Calculations on Ba1 Rb1 Sb1 (P6₃/mmc) with LDA yield a bulk modulus B_0 of 26 GPa.

With LDA, we obtain for H5NI2 (Imm2) a bulk modulus B_0 of 15 GPa.

Calculations on Br1 Cs1 O6 Pd1 (P312) (on the lattice of CsPdO6I) with MN12-L yield a calculated minimum direct band gap of 2.357 eV.

Calculations on Ca2 Ni1 (I4/mcm) with GGA-PBEsol yield a DOS near E_F (about ±0.2 eV) of 0.655 states/eV per atom, an arithmetic mean of the Voigt and Reuss shear moduli of 18.45 GPa, a VRH-averaged elastic modulus E of 47.61 GPa, an elastic modulus C11 of 70.94 GPa, an elastic modulus C12 of 26.24 GPa and an elastic modulus C13 of 23.57 GPa.

With SevenNet-l3i5 (machine-learned potential), we obtain for Cs2BiOF5 (I4mm) a bulk modulus B_0 of 11 GPa.

Calculations on Ga1 Ir1 Rh1 Ti1 (I4̄m2) with r²SCAN yield a phonon-limited basal-plane resistivity at room temperature of 82.92 μΩ-cm, a phonon-limited resistivity along the c axis at room temperature of 7.887 μΩ-cm, a λ_ep of 0.340 and an electronic mean free path at room temperature of 11.97 nm.

Calculations on silver orthothiophosphate (Pmn2₁) (-0.5% biaxial strain in the (100) plane) with GW (G0W0@r²SCAN) yield a calculated E_g of 2.20 eV. Experimentally, unstrained Ag3PS4 (Pmn21) has a band gap of 2.43 eV (powder, diffuse reflectance).

With r²SCAN+D4, we obtain for Mg2Sb2S4BrCl (Cm) a V/N of 22.8 Å^3/atom.